We ran PBE0-1/3 on BaSr4O5 [C2/m] and found that its calculated band-gap energy is 5.88 eV.
We ran SCAN on RuB [P-6m2] and found that its V/N is 9.9 Å³ per atom.
When ordered LiTlS₀.₅Te₁.₅ [C2] (+0.5% biaxial strain in the (001) plane) is calculated with MACE-MPA-0 (machine-learned potential) (remark: without LO-TO splitting), the highest Γ-point phonon frequency is 340 cm-1.
When magnesium lutetium tin oxide (MgLu₂SnO₆) [R3̄] is calculated with SevenNet-0 (machine-learned potential), the Hill-averaged shear modulus G_H is 61.54 GPa, the VRH-averaged elastic modulus E is 154.6 GPa, the stiffness matrix element C11 is 227.9 GPa, the stiffness matrix element C12 is 95.68 GPa, the stiffness matrix element C13 is 46.89 GPa and the stiffness matrix element C33 is 150.9 GPa.
We ran DFT (PBEsol) on MgNiGa intermetallic [I4mm] and found that its V/N is 14.4 Å³ per atom.
Measurements on SiO2 (P3221) find a static permittivity of 4.68 (quartz, single crystal). We ran r2SCAN+D3(BJ)-ATM on α-quartz SiO2 [P3221] and found that its static dielectric constant is 4.5.
When ordered Ga₂Se₂.₅S₀.₅ [Cm] is calculated with rVV10, the V/N is 23.9 Å³ per atom.
Experiment gives AlCu3 (phase not stated) a formation enthalpy of -16.8 kcal/mol (298 K). We ran rSCAN on L12 AlCu₃ and found that its formation enthalpy is -0.18 eV/atom.
When SrWO4 [P2/c] is calculated with hybrid DFT (HSE06), the calculated smallest direct gap is 4.455 eV.
When TiRhZn intermetallic [P3̄m1] is calculated with DFT (r2SCAN), the formation enthalpy is -0.64 eV/atom.
When Te₂Se [P6₃mc] (at 1.5 GPa) is calculated with rVV10, the lowest optical-branch frequency at the BZ center (negative for an imaginary mode) is 26.78 cm-1.
When NaNCO [R-3] is calculated with HISS+SOC, the calculated band-gap energy is 6.95 eV.
We ran hybrid DFT (HSE06) on Pb₅HgSe₄Te₂ [P6̄m2] and found that its V/N is 37.3 Å³ per atom.
When ordered MgS₀.₈Te₀.₂ [I4̄m2] (+1% biaxial strain in the (001) plane) is calculated with MACE-MPA-0 (machine-learned potential), the energy relative to the unstrained structure is 0.651 meV per atom and the mean in-plane stress σ_∥ (positive = tensile) is 0.410 GPa.
Measurements on unstrained BeSe (zincblende, F-43m) find a smallest direct gap of 5.5 eV (direct gap at zone centre). When zinc-blende beryllium selenide [F4̄3m] (-2.4% biaxial strain in the (111) plane) is calculated with GW (G₀W₀@HSE06), the calculated smallest direct gap is 6.008 eV.
When iridium cobalt silicide (IrCo₂Si₃) [P4/mmm] is calculated with DFT (PBEsol), the electronic density of states near the Fermi level (within about 0.2 eV) is 0.666 states/eV per atom.
When ordered Hg₀.₂₅Zn₀.₇₅Se₀.₅Te₀.₅ [P3m1] (-1.5% uniaxial strain along [11-20]) is calculated with Stillinger-Weber (force field), the lowest optical-branch frequency at the BZ center (negative for an imaginary mode) is 35.37 cm-1.
We ran M05 on GaAl₂BN₄ [I4̄] (at 8 GPa) and found that its calculated band-gap energy is 5.19 eV.
When LiZrPdGa intermetallic [F4̄3m] is calculated with r2SCAN0, the calculated smallest direct gap is 2.474 eV.
We ran DFT (PBEsol) on NaRbO2 [Imm2] and found that its electron band mass is 0.69 m0.
When molybdenum tungsten aluminum nitride (MoW₂AlN₄) [P3m1] is calculated with hybrid DFT (HSE06), the formation enthalpy is -0.31 eV/atom.
When Pb₄SnSe₃Te₂ [R3m] is calculated with optB88-vdW (remark: without LO-TO splitting), the highest Γ-point phonon frequency is 141 cm-1.
We ran DFT (r2SCAN) on Hf₂GaBi₃ intermetallic [P4̄m2] and found that its electronic density of states near the Fermi level (within about 0.2 eV) is 0.425 states/eV per atom.
Experiment gives AlSb (F-43m) a highest zone-centre phonon of 319 cm⁻¹ (infrared reststrahlen reflectivity). We ran DFT (PBEsol) on aluminum antimonide [P6₃/mmc] (remark: without LO-TO splitting) and found that its highest Γ-point phonon frequency is 285 cm-1.
When Sr₂B₂S₅ [P1] is calculated with DFT (LDA) (remark: doubtful: it includes the strain energy of another functional's geometry), the formation enthalpy is -1.25 eV/atom.
When YRh₂Sn intermetallic [I4/mmm] is calculated with r2SCAN+rVV10, the formation enthalpy is -0.85 eV/atom.
When cesium copper carbide (CsCuC₂) [P4/mmm] is calculated with DFT (LDA), the electron band mass is 0.41 m0.
We ran PET-OMAD-S (machine-learned potential) on Y3In2Ag [P-3m1] and found that its v_t (polycrystal) is 1.420 km/s and its Debye temperature from elastic constants is 164.0 K.
We ran DFT (r2SCAN) on HfFe4Au [F-43m] and found that its electronic density of states near the Fermi level (within about 0.2 eV) is 0.450 states/eV per atom, its spin polarisation in the vicinity of the Fermi level is -16.57 % and its maximum atom-resolved spin moment is 2.631 Bohr magnetons.
When ordered MgSe₀.₅Te₀.₅ [P3m1] is calculated with DFT (r2SCAN), the a is 4.391 Å, the unit-cell edge length c is 7.136 Å, the density is 3.556 g cm⁻³, the average nearest-neighbor distance is 2.631 Å and the shortest interatomic distance involving Mg is 2.573 Å.
We ran DFT (r2SCAN) on CuSn₅ intermetallic [Cmmm] (on the lattice of AgSn5) and found that its electronic density of states near the Fermi level (within about 0.2 eV) is 0.493 states/eV per atom.
We ran SCAN on GaPS₂TeSe [P1] and found that its hole conductivity effective mass (directional harmonic mean) is 0.705 m0.